YNbO4 (P-4m2, #115) was studied in GGA-PBE (remark: doubtful), where its electron band mass equals 0.63 m₀.

NbMo2N3 (P-6m2, #187) (+1% isotropic strain within the (10-10) plane) was studied in GGA-PBEsol, where its atomic volume equals 10 Å³/atom.

NaMnGeO4 (Cmcm, #63) was studied in PBE+U, where its magnetization M equals 0.6 μB per atom.

Within HSE06@PBE, Hf3N4 (Fd-3m) is found to have a calculated min. direct gap of 2.149 eV. As measured, Hf3N4 (I-43d) has a band gap of 2.05 eV (soft X-ray absorption and emission spectroscopy).

HfNbO4 (R-3m, #166) was studied in MACE-MPA-0 (machine-learned potential), where its formation energy from the elements equals -3.0 eV/atom.

Within rigid-ion Morse (force field), Sr2ZrSnO6 (P4/mcc, #124) is found to have an atomic volume of 14 Å³/atom.

Within LDA, MnCo6 (Cmcm, #63) (remark: doubtful) is found to have a magnetization M of 0.8 μB per atom.

Zn6WTeN8 (Pm, #6) (uniaxially strained by +2.4% along [001]) was studied in HSE06@PBE, where its calculated min. direct gap equals 2.588 eV.

Within GGA-PBEsol, TlInSeTe (Ima2, #46) is found to have an atomic volume of 29 Å³/atom.

Within SCAN, BiSe2 (Pa-3, #205) (remark: doubtful: it includes the strain energy of another functional's geometry) is found to have a total energy with respect to the C2/m structure of 216.8 meV/atom.

Within LDA, Mg2AgCd (Fm-3m, #225) is found to have an atomic volume of 18 Å³/atom.

BaSrZr2O6 (Fm-3m, #225) was studied in SevenNet-0 (machine-learned potential) (remark: without LO-TO splitting), where its highest phonon wavenumber at q = 0 (without LO–TO splitting) equals 804 cm⁻¹.

Within GGA-PBE, InGaAs2 (P3m1, #156) (at the lattice parameters of InGaSb2) is found to have an average nearest-neighbor distance ⟨d_NN⟩ of 2.735 Å and a ⟨d⟩ from the As site to its 4 NNs of 2.786 Å.

Within GGA-PBEsol, Cd2ZnTe3 (Imm2) (+0.75% uniaxial strain along [001]) (remark: without LO-TO splitting) is found to have a highest phonon wavenumber at q = 0 (without LO–TO splitting) of 175 cm⁻¹.

YPb2TaO6 (Amm2) (+1.5% uniaxial strain along [010]) was studied in PET-OMAD-S (machine-learned potential) (remark: without LO-TO splitting), where its highest phonon wavenumber at q = 0 (without LO–TO splitting) equals 771 cm⁻¹.

RuCoNiSi6 (P3m1) was studied in GGA-PBE, where its formation energy from the elements equals -0.4 eV/atom.

Within GGA-PBE, Na3BrI2 (P-3m1, #164) is found to have an electron band mass of 0.30 m₀.

FeO (I-4m2) (at 1.5 GPa) was studied in LDA, where its ρ equals 5.921 g/cm3, its average nearest-neighbor distance ⟨d_NN⟩ equals 1.871 Å, its shortest Fe nearest-neighbour distance equals 1.871 Å and its largest Fe–ligand distance in the first coordination shell equals 1.871 Å. Experiment gives FeO (wüstite, NaCl type, Fm-3m) at ambient pressure a density of 5.7 g/cm³ (iron-deficient Fe1-xO).

Within GGA-PBEsol, MgZrBi2 (R-3m, #166) is found to have a calculated electronic band gap of 0.0 eV.

Within PBE+D3(BJ), CdTe (uniaxially strained by -1% along [111]) (remark: without LO-TO splitting) is found to have a highest phonon wavenumber at q = 0 (without LO–TO splitting) of 145 cm⁻¹. Measurements on unstrained CdTe (F-43m) find a highest zone-centre phonon of 141 cm⁻¹ (Raman scattering).

Within PBEsol+D3(BJ), NaInCl4 (R-3m, #166) is found to have a formation energy from the elements of -1.3 eV/atom.

Ga2S3 (R-3c, #167) (+1.2% isotropic strain within the (0001) plane) was studied in GGA-PBE, where its lattice strain perpendicular to the (0001) planes equals -0.757 %.

Within GGA-PBE, zircon-type ScPO4 (I41/amd) is found to have a lowest zone-center optical phonon frequency (negative if imaginary) of 126.3 cm⁻¹.

Within LDA, NbAs (I41md, #109) is found to have an elastic modulus C44 of 91.25 GPa.